[r²SCAN] Rh (space group Fm-3m): electrical resistivity of a square nanowire 8 nm wide at 300 K (r2SCAN) = 9.4 uOhm cm
[linear response in r²SCAN] Sc3PdAl3Si2 (space group P-62m): total EPC strength = 0.40
[r²SCAN] ordered Hf1.5Zr0.5N (space group C2/m): modulus of rigidity (G) = 99 GPa, Young's modulus = 252 GPa
[r²SCAN, with independent particles] PdAuSe4 (space group P2/m): film extinction coefficient at 193 nm = 1.63, n_film(193 nm) = 1.53
[r²SCAN] MgZn2S3 (space group Cmc2_1): max. principal κL (300 K, BTE, r2SCAN) = 16.80 W/(m K)
[r²SCAN] orthorhombic HoAlO3: volume = 10 Å^3/atom [expt.: volume = 10.16 Å³/atom (diffraction)]
[HSE06 with spin-orbit coupling] CdGa4Sb4Se (space group Imm2): CBM spin splitting (HSE06) = 10 meV, CBM k-linear spin-splitting strength (HSE06+SOC) = 1.14 eV Å, HSE06 Rashba fraction of the CBM spin texture = 87 %, uniaxial spin fraction at the CB edge (HSE06) = 83 %, HSE06 overall share of conduction-band-edge spins along a single axis = 83 %, valley splitting at the valence band maximum (HSE06) = 0.000 meV
[r²SCAN] TbMgPd (space group P-62m): volume = 22 Å^3/atom
[AMSET (on r²SCAN's bands)] Bi4(P2Se6)3 (space group P2_1/c): μe in the photodiode = 3.3 cm² V⁻¹ s⁻¹, photodiode hole mobility μh = 3.3 cm² V⁻¹ s⁻¹
[r²SCAN+U+rVV10] Cs2MnCl4 (space group I4/mmm): net magnetization = 0.0 μB per atom
[HSE06] YAP (YAlO3): κph(300 K) along a from HSE06 Boltzmann transport calculations = 9.56 W/(m K), lattice contribution to the thermal conductivity along b at 300 K (Boltzmann transport, HSE06 hybrid functional) = 11.88 W/(m K), BTE-predicted c-direction phonon thermal conductivity κph at 300 K in HSE06 = 11.40 W/(m K), Λ50 at 300 K (phonon BTE, HSE06) = 73.1 nm, Tr(κL)/3 of the isotope-pure crystal at 300 K from the phonon Boltzmann equation with HSE06 = 10.98 W/(m K), Γ_4ph/Γ_total of heat-carrying modes (300 K, BTE, HSE06) = 3.6 % [expt.: thermal conductivity = 11 W/(m K) (orthorhombic, single crystal, 300 K, undoped), thermal conductivity = 11 W/(m K) (orthorhombic)]
[r²SCAN] YGe3 (space group Cmcm): D_calc = 6.16 g/cm³, signed distance to the hull of all other phases (positive above) = 43 meV/atom, atomization energy per atom = 4.41 eV atom⁻¹, DOS at EF = 0.30 per eV per atom
[r²SCAN] Sr2ZnF2 (space group I4/mmm): formation energy from the elements = -2.5 eV atom⁻¹
[HSE06] zincospiroffite (Zn2Te3O8): calculated smallest direct gap = 4.75 eV
[PBEsol] Ti4SiN2 (space group Cmcm), (131) surface: surface energy = 2.2 J m⁻²
[r²SCAN+U] NaV2O4 (space group C2/c): D_calc = 3.77 g/cm³, signed distance to the hull of all other phases (positive above) = 37 meV/atom
[DD-r²SCANH with spin-orbit coupling] Cu2CdSiSe4 (space group Pmn2_1): calculated bandgap energy = 1.6 eV
[r²SCAN] (010) LuP3O9 surface (space group Cc) (remark: perhaps lowered by a distortion): surface energy = 1.4 J m⁻²
[HSE06] ordered CuGa0.5Al0.5Te2 (space group I-4): calculated bandgap energy = 1.6 eV [expt.: CuGa0.5Al0.5Te2 (alloy, I-42d): band gap = 1.65 eV (film, optical absorption)]
[Boltzmann equation in PET-OMat, on a structure that the potential relaxed and DFT didn't, with Mg's mass set to 63.5] K2Mg3Ge5O14 (space group P-1), temperature: 300, mass of: Mg, mass: 63.5: relative coherence contribution to the lattice thermal conductivity at 300 K (BTE, machine-learned potential, mass of one element modified) = 47.47 %, 4ph share of the total scattering rate of heat-carrying phonons at 300 K (phonon BTE with an ML potential, mass substitution on one element) = 13.1 %, phonon mean free path at 50% cumulative lattice thermal conductivity at 300 K (BTE, machine-learning potential, one element's mass changed) = 1.8 nm, phonon BTE thermal conductivity in the a direction at 300 K from an ML potential with a modified mass for one atomic species = 1.03 W/(m K), lattice thermal conductivity along the b axis at 300 K from the Boltzmann transport equation using a machine-learning potential with the atomic mass of one element changed = 1.03 W/(m K), c-axis lattice thermal conductivity κl at T = 300 K from Boltzmann transport with a machine-learning force field (MLFF) and a modified mass for one atomic species = 1.06 W/(m K)
[r²SCAN+U with independent particles and HSE06's gap, where absorption reaches 1 per μm] Cu3Mo2O9 (space group Pnma), gap: HSE06, wavelength: 248, thickness: 500 (remark: by direct transitions alone, 0.08 eV above the indirect gap): optical absorption edge taken at α = 1 μm⁻¹ = 3.59 eV
[r²SCAN] NaMoN2 (space group Pbca): modulus of rigidity (G) = 23 GPa, Young's modulus = 62 GPa
[Boltzmann equation in the hybrid HSE06] Cu3TaTe4 (space group P-43m): HSE06 BTE fraction of phonon thermal conductivity arising from intermode tunneling at 300 K = 1.11 %, HSE06 Boltzmann-transport lattice thermal conductivity anisotropy (highest/lowest direction) at 300 K = 1.00, smallest eigenvalue of κ_lat (HSE06, phonon BTE, T = 300 K) = 4.01 W/(m K), average fractional linewidth Γ/ω at T = 300 K from the HSE06 phonon BTE = 1.42 %, orientation-averaged phonon thermal conductivity at 300 K calculated with the HSE06 hybrid functional = 4.01 W/(m K)
[r²SCAN] (112) V5Ge2B surface (space group I4/mcm): surface energy = 2.2 J m⁻²